Computed values

crystal	space group	case	functional	result	measured
NiReBa2O6	Fm-3m, No. 225	-	hybrid DFT (HSE06)	density of states within about 0.2 eV of the Fermi level 0.373 states/eV per atom; spin polarisation near the Fermi level 100 %; largest spin moment on one atom 1.762 μB	NiReBa2O6 (six-layer hexagonal, P3m1): ordered moment 1.6 μB (for Ni, along c, neutron powder diffraction)
TiSnSe4	P-42c, No. 112	at 3 GPa	DFT (r2SCAN)	change in volume -10.82 %	-
Sn2S3	R-3, No. 148	-	r2SCAN+rVV10	density 4.438 g/cm³; mean distance to the nearest neighbour 2.584 Å; lattice constant a 6.565 Å; lattice constant c 20.06 Å; mean distance from the Sn site to its first shell of neighbours 2.602 Å	Sn2S3 (ottemannite, Pnma): density 4.806 g/cm³ (calculated from X-ray cell)
Heusler AlCo2Nb	Fm-3m, No. 225	at 2 GPa	GAM	calculated band gap 0.00 eV	-
CaS2C2O6F6	R-3, No. 148	(0001) biaxial strain, ε = -1.2%	GW (G₀W₀@HSE06)	calculated band gap 10.69 eV	-
In2B2Al3Sb7	R3m, No. 160	-	DFT (r2SCAN)	energy of formation 0.10 eV/atom	-
Mg2Ga	Pnma	-	DFT (r2SCAN)	volume 19.7 Å³/atom	Mg2Ga (P-62c): volume 20.15 Å³/atom (diffraction)
theta-CuAl2	I4/mcm, No. 140	-2.25% axial strain in the [100] direction	DFT (LDA)	volume 13.9 Å³/atom	unstrained CuAl2 (I4/mcm): volume 14.96 Å³/atom (diffraction)
PbLa2I2	R-3m, No. 166	(001) biaxial strain, ε = -0.5%	PET-OMat-S+D3(BJ) (machine-learned potential)	energy relative to the unstrained cell 0.191 meV/atom; mean in-plane stress, positive in tension -0.159 GPa	-
NiPd3Ir	Cm, No. 8	-	PBEsol+DMFT	calculated band gap 0.00 eV	-
Al4Cu2Ag	Cmmm, No. 65	-	DFT-PBEsol	volume 15.1 Å³/atom	-
UNi2P2	P4/nmm	-	MACE-MPA-0 (machine-learned potential)	energy of formation -0.75 eV/atom	-
CsMg3ZnPAs2	Pmm2	-	DFT (r2SCAN)	longest distance from Zn to its first shell of neighbours 3.205 Å	-
Au4Cu5Sc	C2/m, No. 12	-	AM05	density of states within about 0.2 eV of the Fermi level 0.349 states/eV per atom	-
Bi3Pd8Sr4Sb	Fmm2, No. 42	(010) biaxial strain, ε = +1.5%	hybrid DFT (HSE06)	density of states within about 0.4 eV of the Fermi level 0.309 states/eV per atom; energy relative to the unstrained cell 3.291 meV/atom; mean in-plane stress, positive in tension 1.413 GPa	-
In2F3	C2/m, No. 12	(001) biaxial strain, ε = +1.5%	hybrid DFT (HSE06)	volume 18.9 Å³/atom	-